DFT results

Crystal & Symmetry & System & Method & Remark & Result & expt. \\
\hline
ScPtBi & F4̄3m & - & r²SCAN+rVV10 & - & cell volume per atom 22.5 A^3/atom & - \\
Mg₃Zr₅C & P6₃/mcm & - & DFT (r2SCAN) & - & calculated VBM–CBM gap 0.00 eV & - \\
Hf₄O (010) surface & Cmce & - & r²SCAN+rVV10 & - & surface energy per unit area 2.21 J/m2 & - \\
Hf₃CBi & Cmcm & - & DFT (r2SCAN) & - & formation enthalpy -0.59 eV/atom & - \\
Hf₂InGa₂ (100) surface & P4/mbm & - & DFT (r2SCAN) & - & E_vac − EF 4.29 eV & - \\
Ca₂Al₃Si (202̄1) surface & P6/mmm & slab: large & RPBE & - & energy of oxygen adsorption with the revised Perdew–Burke–Ernzerhof (RPBE) functional -2.12 eV & - \\
Fe₅CoGe₆ & P2/m & - & DFT (r2SCAN) & - & largest atomic magnetic moment 2.39 Bohr magnetons; saturation magnetisation μ_0M_s 0.00 T; magnitude of the spin polarization at the Fermi level 0.00 %; magnetic energy difference ΔE = E_other − EFM (lowest-energy other order) -29 meV per magnetic atom & - \\
Heusler ScPd₂Sn & Fm3̄m & - & DFT (r2SCAN) & - & bulk modulus B0 137 GPa & - \\
InGaTe & I4₁md & - & DFT (r2SCAN) & - & shear modulus of elasticity 17 GPa; Young modulus 44 GPa & - \\
Pt3Ti(SO4)4 & P1 & - & DFT (r2SCAN) & - & calculated VBM–CBM gap 1.48 eV & - \\
CaO & - & - & r²SCAN+U ΔSCF, scaled to measurement & - & estimated E_abs (Ce³⁺, lowest 4f→5d) 2.44 eV & - \\
B2 CaCd (211) surface & - & - & DFT (r2SCAN) & - & E_vac − EF 3.05 eV & - \\
TmRhZn (101) surface & Pnma & slab: large & BEEF-vdW, on RPBE's structures & - & ΔE_ads of C* (DFT, BEEF-vdW) 2.53 eV & - \\
Fe₄Ir & I4/m & - & DFT (r2SCAN) & - & formation enthalpy -0.13 eV/atom & - \\
Ga₃AsTe₂Se & Cm & - & r²SCAN+rVV10 & - & cell volume per atom 27.1 A^3/atom & - \\
HfTi₃N₄ & Cmmm & dilute-limit Br incorporation & DFT (r2SCAN) & - & E_sol(Br_N) 3.32 eV; enthalpy of solution of Br substituting for N at the solubility limit 5.21 eV; misfit volume of substitutional bromine on the nitrogen sublattice 16.3 Å3 & - \\
Chevrel-phase AgMo₆S₈ & - & - & DFT (r2SCAN) & - & shear modulus of elasticity 31 GPa; Young modulus 82 GPa & - \\
SrCa₂As₂ & P3̄m1 & - & DFT (r2SCAN) & - & D_calc 3.45 g/cm3; decomposition energy ΔEd (compound minus competing phases) -34 meV/atom; cohesive energy 3.74 eV/atom & - \\
LiCuIn₄ & I4/mcm & - & DFT (r2SCAN) & - & cell volume per atom 20.9 A^3/atom & - \\
Co(SCN)2 & C2/m & - & r²SCAN+rVV10 & - & cell volume per atom 15.0 A^3/atom & volume = 16.55 Å³/atom (2 K, diffraction) \\
EuLu2O4 & Pnma & - & DFT (r2SCAN) & - & E_form of the lowest-energy stoichiometric antisite pair 1.64 eV & - \\
Ti3VC4 & Cmmm & - & DFT (r2SCAN) & - & formation enthalpy -0.87 eV/atom & - \\
Sb₈Te₉ (0001) surface & R3̄m & - & r²SCAN+rVV10 & - & surface energy per unit area 0.17 J/m2 & - \\
perovskite YCrO₃ (121) surface & - & - & DFT (r2SCAN) & on (121), C next to Cr and Y, H to O & dissociative adsorption energy of CH₄ (adjacent fragments) with the functional used in this run -0.48 eV & - \\